{"compound": "Sn3CGe2", "space_group": "P3m1", "system": "(11-20) surface, 4.1 Å film", "method": "DFT (PBE)", "electron affinity [eV]": 4.06}
{"compound": "CsSrBr3", "space_group": "Pnma", "system": "(100) surface, 8.4 Å film", "method": "PBE+D4", "electron affinity [eV]": 2.30}
{"compound": "Ag4BrClI2", "space_group": "I4mm", "system": "sheet, 2 layers", "method": "vdW-DF-C09", "remark": "doubtful", "electron affinity [eV]": 4.98}
{"compound": "2H-SnS2", "space_group": "P-3m1", "system": "sheet, 2 layers", "method": "rev-vdW-DF2", "electron affinity [eV]": 5.44, "experimental value": "SnS2 (P-3m1): electron affinity 4.16 eV (single crystal, 300 K, slight surface contamination, possible band bending, XPS and IPES)"}
{"compound": "AlAs(110)", "system": "22.3 Å thick film", "method": "DFT (PBEsol)", "electron affinity [eV]": 4.43, "experimental value": "AlAs (F-43m): electron affinity 3.5 eV (300 K)"}
{"compound": "Pb6S5Se(110)", "space_group": "P2/m", "system": "3.7 Å thick film", "method": "BLYP", "electron affinity [eV]": 3.21}
{"compound": "Ga2AlAs2Sb(100)", "space_group": "I-4m2", "system": "8.4 Å thick film", "method": "DFT (PBEsol)", "electron affinity [eV]": 4.06}
{"compound": "In4P2AsSb(010)", "space_group": "Cm", "system": "4.4 Å thick film", "method": "r2SCAN meta-GGA", "electron affinity [eV]": 3.55}
{"compound": "ZnSiO3(100)", "space_group": "C2/m", "system": "17.6 Å thick film", "method": "DFT-LDA", "electron affinity [eV]": 4.99}
{"compound": "galena (PbS)", "space_group": "Fm-3m", "system": "(110) surface, 16.7 Å film", "method": "HSE06@PBE", "electron affinity [eV]": 3.49, "experimental value": "PbS (Fm-3m): electron affinity 4.6 eV (300 K)"}
{"compound": "AuTeI(001)", "space_group": "P21/c", "system": "14.3 Å thick film", "method": "r2SCAN meta-GGA", "electron affinity [eV]": 5.01}
{"compound": "alpha-quartz SiO2(0001)", "system": "7.4 Å thick film", "method": "DFT (PBE)", "electron affinity [eV]": 4.97, "experimental value": "SiO2 (amorphous): electron affinity 0.9 eV (300 K, approximate)"}
{"compound": "Li2O", "space_group": "Fm-3m", "system": "(111) surface, 16.0 Å film", "method": "DFT (PBE)", "electron affinity [eV]": 0.98}
{"compound": "Sc5InN6(100)", "space_group": "C2/m", "system": "14.3 Å thick film", "method": "TPSS", "electron affinity [eV]": 3.05}
{"compound": "zinc-blende ZnS(110)", "system": "7.6 Å thick film", "method": "rev-vdW-DF2", "electron affinity [eV]": 3.87, "experimental value": "electron affinity 3.8 eV ((110) face, photoemission ionisation energy minus band gap)"}
{"compound": "thortveitite (Sc2Si2O7)", "system": "(110) face, 15.2 Å thick film", "method": "DFT (PBE)", "electron affinity [eV]": 3.08}